DFT results

[GGA-PBEsol] Nb3 Ni1 Pd2 Ti6 in No. 65 (remark: doubtful: it relaxed to a cell whose proportions differ from the given one's by over 8%): isotropic aggregate VP = 5.577 km/s, polycrystalline transverse sound velocity = 2.723 km/s, elastic-constant Debye temperature TD = 364.2 K
[LDA] AlB2-type ScB₂ in No. 191, +3% uniaxial strain along [0001]: DOS within ~0.2 eV of EF = 0.331 states/eV per atom, mean carrier speed at the Fermi energy = 5.889 10⁵ m/s, energy difference ΔE with respect to the unstrained lattice = 9.885 meV atom⁻¹, tension-positive uniaxial stress = 10.77 GPa
[GGA-PBEsol] Li2YBiTe4 in P2/m (remark: without LO-TO splitting): top zone-centre optical mode = 218 cm^-1
[SCAN+rVV10] Cd1 O3 Ti1 in No. 36 (remark: doubtful: it includes the strain energy of another functional's geometry): E_f = -2.5 eV per atom [lab value: Cd1 O3 Ti1 (phase not stated): formation enthalpy -1231.8 kJ/mol (298 K)]
[HSE12s] wolframite InTaO₄, +1% biaxial strain in the (001) plane (remark: without LO-TO splitting): top zone-centre optical mode = 840 cm^-1 [lab value: unstrained InTaO4 (P2/c): highest zone-centre phonon 829 cm⁻¹ (powder, Raman scattering)]
[LAK] Ba1 Ni1 Se3 in No. 194: calculated band gap = 0.0 eV
[RPA@r²SCAN] Ni1 P2 Si1 in No. 115: E_f = -0.2 eV per atom
[SCAN+rVV10] ScMoN3 in Ama2: E_f = -1.1 eV per atom